Computed values

| Compound | Symmetry | System | Theory | Remark | Result | measured |
|---|---|---|---|---|---|---|
| hexagonal intermetallic ScAuAl | P63mc | - | revPBE | - | mean atomic volume 19.0 Å³ per atom | - |
| CsCl-type rubidium chloride | - | - | PBEsol | - | bulk modulus B 20 GPa | bulk modulus = 17.9 GPa (8-coordinate, high-pressure phase) |
| tetragonal ordered Ga0.5In0.5N | P-4m2 | - | PET-OMat-S (machine-learned potential) | - | enthalpy of formation -0.19 eV/atom | - |
| β′-CuZn | - | - | r2SCAN | without LO-TO splitting | highest-frequency Γ mode without LO–TO splitting 208 1/cm | - |
| anatase titanium dioxide | I41/amd | +4.5% isotropic strain within the (110) plane | PBEsol | - | cell length a 3.770 Å; c 9.994 Å; ρ 3.751 g/cc; average nearest-neighbor distance 1.945 Å; shortest O nearest-neighbour distance 1.945 Å; longest center-to-vertex distance in the O coordination polyhedron 2.020 Å | unstrained TiO2 (anatase, I41/amd): a = 3.784, c = 9.515 Å, density = 3.9 g/cm³ (theoretical density) |
| alpha-calcium fluoride | - | (001)-plane biaxial strain: -3%, cell clamped out of plane | PET-MAD-S 1.6 (machine-learned potential) | - | strain energy Es 16.60 meV per atom; mean biaxial stress (tension positive) -7.087 GPa | - |
| B20 PtAl | P213 | at 1.5 GPa | PBE | - | mean atomic volume 14.7 Å³ per atom | - |
| tetragonal intermetallic Ta2WRu | P4/mmm | - | r2SCAN | doubtful | avg. Fermi velocity vF 3.970 10⁵ m/s | - |
| Cr3Si-type Mo3Al | - | external pressure of 3 GPa | r2SCAN | - | mean atomic volume 14.9 Å³ per atom | - |
| hexagonal cadmium telluride | - | - | PBEsol | - | ρ 5.821 g/cc; average nearest-neighbor distance 2.811 Å; cell length a 4.585 Å; c 7.521 Å; shortest Cd nearest-neighbor distance 2.811 Å | density = 5.9 g/cm³ (wurtzite, 300 K), a = 4.57, c = 7.47 Å (wurtzite, 298 K) |
| Ti2CuAl | P4/mmm | - | EAM (force field) | without LO-TO splitting | highest-frequency Γ mode without LO–TO splitting 286 1/cm | - |
| B2 LiMg | Pm-3m | - | r2SCAN | doubtful | avg. Fermi velocity vF 9.676 10⁵ m/s | - |
| zinc-blende gallium arsenide | - | - | GFN1-xTB (tight binding) | - | mean atomic volume 24.1 Å³ per atom | volume = 22.59 Å³/atom (diffraction) |
| tetragonal lanthanum ruthenium carbide (LaRuC) | P4/nmm | - | r2SCAN | - | basal-plane ρλ 14.14 10⁻¹⁶ Ω m²; ρ0λ along c 15.87 10⁻¹⁶ Ω m²; polycrystalline Poisson's ratio ν (Hill average) 0.295; vL (polycrystal) 3.859 km/s; S-wave velocity of the polycrystalline material 2.081 km/s; θD^el 256.0 K | - |
| NaCl-type strontium sulfide | - | - | HSE06 | - | computed bandgap 3.41 eV | band gap = 4.32 eV (an indirect gap, at an unstated temperature) |
| B1 barium oxide | - | external pressure of 6 GPa | PBEsol | - | computed bandgap 1.55 eV | BaO (Fm-3m) at ambient pressure: band gap = 4.2 eV (single crystal) |
| tetragonal AlB2N2P | I-4m2 | - | PBEsol | doubtful | orientationally averaged electronic relative permittivity εr,∞ 7.476; directionally averaged lattice thermal conductivity κL at room temperature 65.09 W/(m K); lattice thermal conductivity κ⊥ (normal to c) at room temperature 73.58 W/(m K); c-axis lattice thermal conductivity at room temperature 48.12 W/(m K); mean phonon thermal conductivity κph at room temperature, excluding phonon-isotope scattering 66.98 W/(m K); static refractive index n(0) averaged over directions 2.734 | - |
| rutile SnO2 | P42/mnm | +1.5% biaxial strain in the (001) plane | optB86b-vdW | - | computed lowest direct bandgap 0.686 eV | unstrained SnO2 (P42/mnm): band gap = 3.5 eV (approximate) |
| Al2AsSb | P-4m2 | - | PET-OMat-S (machine-learned potential) | - | enthalpy of formation -0.28 eV/atom | - |
| trigonal ordered Ga0.5Al0.5N | P3m1 | +2.4% isotropic strain within the (0001) plane | PBE | - | electron band mass 0.22 mₑ | - |
| zinc-blende InP | F-43m | +1% uniaxial strain along [111] | Vashishta (force field) | - | strain energy Es 0.752 meV per atom; σ (uniaxial, tension positive) 0.961 GPa | - |
| trigonal yttrium aluminum nitride (YAlN2) | P3m1 | -1.5% isotropic strain within the (0001) plane | MACE-MPA-0+D3(BJ) (machine-learned potential) | - | mean atomic volume 13.9 Å³ per atom | - |
| Al | Fm-3m | -0.5% uniaxial strain along [110] | r2SCAN | - | DOS near EF (about ±0.2 eV) 0.347 states/eV per atom; avg. Fermi velocity vF 15.40 10⁵ m/s; polarization-averaged intraband plasma energy 12.39 eV; bulk resistivity × MFP, directional mean 5.306 10⁻¹⁶ Ω m²; strain energy Es 0.272 meV per atom; σ (uniaxial, tension positive) -0.859 GPa | unstrained Al (Fm-3m): plasma energy = 14.9 eV, product of resistivity and mean free path = 7.6 10⁻¹⁶ Ω m² (single crystal, by Fuchs' model, residual resistivity against thickness) |
| cubic sodium hexafluoroantimonate (NaSbF6) | Fm-3m | +3% uniaxial deformation along [111] | TPSS | - | electron band mass 0.97 mₑ | - |